First-principles data

We ran AFQMC on cohesion (with the RPA's size correction) on beta-trilithium phosphate and found that its E_coh (AFQMC) is 5.05 eV/atom and its ratio of the correlation contribution to the total cohesive energy is 33 %.
We ran AFQMC on cohesion (with the RPA's size correction) on rock salt barium monoxide and found that its E_coh (AFQMC) is 5.12 eV/atom and its ratio of the correlation contribution to the total cohesive energy is 40 %. In the lab, it shows a cohesive energy of 5.04 eV per atom (with the zero-point motion left in, extrapolated to 0 K, from enthalpies of formation and atomisation).
When KBeSb (P-6m2) is calculated with AFQMC on cohesion (with the RPA's size correction), the E_coh (AFQMC) is 2.76 eV/atom and the ratio of the correlation contribution to the total cohesive energy is 41 %.
When rock salt silver(I) chloride is calculated with AFQMC on cohesion (with the RPA's size correction), the E_coh (AFQMC) is 2.80 eV/atom and the ratio of the correlation contribution to the total cohesive energy is 40 %. Experimentally, AgCl (Fm-3m) has a cohesive energy of 127.5 kcal/mol (NaCl type).